According to HSE06, PrK2Br5 (space group Pnma) (remark: 4f levels left out) has a theoretical bandgap of 5.09 eV. At the HSE06 level, Au2Ba5N2 (space group C2/m) shows a theoretical bandgap of 0.00 eV. At the HSE06 level, AlScCl6 (space group C2) shows a theoretical bandgap of 5.21 eV. At the r2SCAN+U level, NiCuLiF6 (space group P42nm) shows a theoretical bandgap of 1.29 eV. According to GW (G0W0 from r2SCAN), clinopyroxene MgGeO3 (space group C2/c) has a theoretical bandgap of 5.80 eV. In the lab, MgGeO3 (Pbca) shows an optical gap of 5.68 eV (polycrystal, 295 K, diffuse reflectance). According to HSE06, RbLiBr2 (space group Cmcm) has a theoretical bandgap of 5.57 eV. According to HSE06, C8H6Br2O2 (space group P21/c) has a theoretical bandgap of 4.01 eV. According to r2SCAN+U, AmTiSiO5 (space group Cc) has a theoretical bandgap of 0.38 eV. According to HSE06, Ta3PuRb2O12 (space group R-3m) has a theoretical bandgap of 2.44 eV. According to r²SCAN, In2ZnAu4Ca (space group R-3m) has a theoretical bandgap of 0.00 eV. According to HSE06, Zn2PbTl3F9 (space group P-3m1) has a theoretical bandgap of 4.93 eV. At the HSE06 level, Fe2(C2O4)(HPO4)2·4H2O (space group P21/c) shows a theoretical bandgap of 4.11 eV. According to HSE06, C12H8MnN6O5 (space group P-1) has a theoretical bandgap of 3.18 eV. At the r²SCAN level, Al3Sc2Si2 (space group C2/m) shows a theoretical bandgap of 0.00 eV. According to HSE06, Cd2Mg2KAs3 (space group R-3m) has a theoretical bandgap of 0.88 eV. At the r²SCAN level, Zn5AgLa2 (space group Cmcm) shows a theoretical bandgap of 0.00 eV.